Computed values

PBE predicts that LuFeCrO4 in #160 (uniaxial [0001] strain of +3.6%) has a volume of 12.5 A^3/atom.
GW (G0W0 from PBE) predicts that Ga3InO6 in #8 has a calculated band gap of 3.57 eV. Measurements on (In0.25Ga0.75)2O3 (alloy) find a band gap of 4.55 eV (film).
HSE06@PBE predicts that KBaF3 in Pm-3m has a calculated band gap of 6.68 eV.
PBEsol predicts that FeSb2 (iron diantimonide) in #58 (-1.5% biaxial strain parallel to (010)) has a volume of 18.8 A^3/atom. When unstrained FeSb2 (Pnnm) is measured, the volume is 20.32 Å³/atom (diffraction).
LDA gives wurtzite indium antimonide in #186 a minimum optical phonon frequency ω_min at the Γ point (imaginary modes negative) of 29.44 cm⁻¹.
PET-MAD-S 1.6 (machine-learned potential) predicts that Ga6AsSb5 in #8 has a formation energy from the elements of -0.26 eV per atom.
PET-OMAD-S (machine-learned potential) predicts that PtAgPb in #74 (remark: doubtful: it relaxed to a cell whose proportions differ from the given one's by over 8%) has a shear modulus (VRH average) of 21.80 GPa, a Young's modulus E in the Hill approximation of 60.75 GPa, a VRH Poisson's ratio of 0.393, a polycrystalline P-wave velocity of 2.940 km/s, a vt (polycrystal) of 1.234 km/s and an elastic Debye temperature θD of 153.8 K.
EAM (force field) predicts that FePt2Ni9 in #65 (biaxially strained by +4.5% in the (001) plane, cell otherwise fixed) has an E_strained − E_unstrained of 50.32 meV per atom and an average in-plane stress (tensile positive) of 13.80 GPa.
PBE+D3(BJ) gives InB3N3As in #25 a volume of 18.5 A^3/atom.
PBEsol gives rocksalt tin arsenide in #225 (+1.2% shear deformation between [110] and [001]) a calculated band gap of 0.00 eV.
PET-MAD-S 1.6 (machine-learned potential) gives tetragonal BaTiO3 in P4mm (+1.5% biaxial strain in the (100) plane) a volume of 13.2 A^3/atom. Measurements on unstrained BaTiO3 (P4mm) find a volume of 12.85 Å³/atom (diffraction).
PBE gives t-hafnium oxide (pressure: 12 GPa) a volume of 10.7 A^3/atom. When HfO2 (P21/c) at ambient pressure is measured, the volume is 11.53 Å³/atom (diffraction).
PBE gives FeCo2Ni in #12 (uniaxial [010] strain of +3%) a volume of 11.3 A^3/atom.
WC predicts that Si4Sn3Ge in #215 has a density of states within about 0.2 eV of the Fermi energy of 0.022 states/eV per atom.
PBEsol predicts that CuBi in #194 (uniaxial [1-100] strain of +2.4%) has a minimum optical phonon frequency ω_min at the Γ point (imaginary modes negative) of 59.51 cm⁻¹.
PBE predicts that V2MnCoBi2 in #160 (keeping the V2MnCoSb2 lattice) has an elastic stiffness constant C33 of 229.6 GPa and an elastic stiffness constant C44 of 63.01 GPa.
PBEsol predicts that CsKBr2 in R-3m (at 2 GPa) has a cell length a of 4.645 Å, a unit-cell edge length c of 23.37 Å, a crystallographic density Dx of 3.785 g/cm³, a nearest-neighbor distance averaged over all atoms of 3.255 Å and an average distance from the Br site to its 6 nearest neighbors of 3.319 Å.
HSE06 gives LiLaTi2O6 in #121 (pressure: 3 GPa) a calculated direct band gap of 3.580 eV.
PBE gives RuNi3Ge2Si2 in #6 a formation energy from the elements of -0.39 eV per atom.
PET-OMat-S (machine-learned potential) predicts that CGe2Si7 in #160 has a bulk modulus B of 87 GPa.
PBE gives Pb3SnS2Se2 in Pmmm (-1% uniaxial strain along [100]) a cell length a of 4.261 Å, a b-axis length of 6.074 Å, a unit-cell edge length c of 8.660 Å, a crystallographic density Dx of 7.130 g/cm³, a nearest-neighbor distance averaged over all atoms of 3.020 Å and a smallest first-neighbour distance of lead of 3.030 Å.
PBEsol+D3(BJ) gives cubic CsPbBr3 in Pm-3m (+3% shear strain between [110] and [001]) (remark: doubtful: the result may have an error that comes from the set-up or the analysis) a conduction-band effective mass of 0.22 mₑ.
r2SCAN predicts that Li2NbSbO6 in #146 (R3 site ordering, fraction of unlike pairs = 77%) (remark: doubtful: it includes the strain energy of another functional's geometry) has a formation energy from the elements of -2.33 eV per atom.
r2SCAN gives CdZnO2 in Cm (+3.38% shear strain between [010] and [100]) a nearest-neighbor distance averaged over all atoms of 2.042 Å, a smallest first-neighbour distance of cadmium of 2.159 Å and a distance from cadmium to the furthest atom in its first coordination sphere of 2.236 Å.
PBEsol predicts that Ta5NbC6 in #12 (uniaxial [100] strain of -0.8%) has a density of states within about 0.4 eV of the Fermi energy of 0.311 states/eV per atom, an E_strained − E_unstrained of 1.150 meV per atom and a stress along the uniaxial loading direction (positive for tension) of -3.877 GPa.
WC gives a free-standing 2D crystal of CdHgBr4 an ionization potential of 7.02 eV.
HSEsol gives Ge5SiN8 in #6 (biaxially strained by +2% in the (100) plane, cell otherwise fixed) a calculated direct band gap of 3.555 eV.
MACE-MPA-0+D3(BJ) (machine-learned potential) gives Pb2HfZrO6 in #107 (remark: without LO-TO splitting) a highest optical phonon frequency at Γ of 789 cm⁻¹.
PBE predicts that VWC2 in P-6m2 has a density of states within about 0.2 eV of the Fermi energy of 0.526 states/eV per atom, a ⟨vF⟩ of 4.602 10⁵ m/s, a direction-averaged Drude plasma frequency of 5.479 eV, an unscreened plasma energy in the basal plane of 4.204 eV, an ωp ∥ c of 7.397 eV and a direction-averaged ρλ of 8.492 10⁻¹⁶ Ω m².
PBE predicts that Lu4AlNbO10 in #9 (biaxially strained by -3.6% in the (100) plane, cell otherwise fixed) has an E_strained − E_unstrained of 13.84 meV per atom and an average in-plane stress (tensile positive) of -1.683 GPa.
PBEsol predicts that MgZnO2 in P3m1 has a conduction-band effective mass of 0.25 mₑ.
PBEsol gives Sn2STe in #8 an average distance from the Sn site to its 6 nearest neighbors of 3.009 Å.